{"formula": "ordered Cs0.5Rb0.5Ga0.5Al0.5Se2", "sg": "C2", "case": "point defect Be(Al)", "xc": "r2SCAN, against HSE06's band edges", "E_C − E_D [eV]": 2.60, "acceptor ionization energy ΔE_A from the valence band edge [eV]": 0.83, "trap depth of the deepest defect level, relative to the nearest band edge [eV]": 0.83}
{"formula": "LiIrPd3Zn3", "sg": "R-3m", "xc": "r²SCAN", "bulk modulus B [GPa]": 161}
{"formula": "Co3Ir3Al2", "sg": "P4/mmm", "xc": "r²SCAN", "total magnetic moment per atom [μB/atom]": 0.85}
{"formula": "Sr4IrO6 (10-10) surface", "sg": "R-3c", "xc": "r²SCAN", "surface energy [J/m^2]": 1.11}
{"formula": "As15Te2S16Br15", "sg": "P1", "case": "spin-unpolarized", "xc": "HSE06+D3", "calculated bandgap energy [eV]": 1.16}
{"formula": "Bi4Cu4O4S5", "sg": "I4/mmm", "xc": "r2SCAN+rVV10", "formation energy [eV per atom]": -0.73}
{"formula": "MgPd2Ga", "sg": "P63/mmc", "xc": "r²SCAN", "shear modulus [GPa]": 35, "Young's modulus (Y) [GPa]": 96}
{"formula": "ZrNiSb (1 0 0) surface", "sg": "Pnma", "case": "spin-unpolarized", "xc": "r²SCAN", "remark": "perhaps lowered by a distortion", "surface energy [J/m^2]": 1.55}
{"formula": "SrN2", "sg": "I4/mmm", "lab value": "bulk modulus = 78 GPa (298 K, synchrotron powder XRD in a diamond-anvil cell)", "xc": "r2SCAN+rVV10", "bulk modulus B [GPa]": 79}
{"formula": "MnPd6Pb", "sg": "R-3m", "xc": "r²SCAN", "total magnetic moment per atom [μB/atom]": 0.61}
{"formula": "HgGa2O4", "sg": "Pnma", "xc": "HSE", "calculated minimum direct energy gap [eV]": 3.22, "calculated E_gap with SO coupling [eV]": 2.98}
{"formula": "thenardite-type Ag2SO4", "xc": "HSE", "calculated minimum direct energy gap [eV]": 3.29}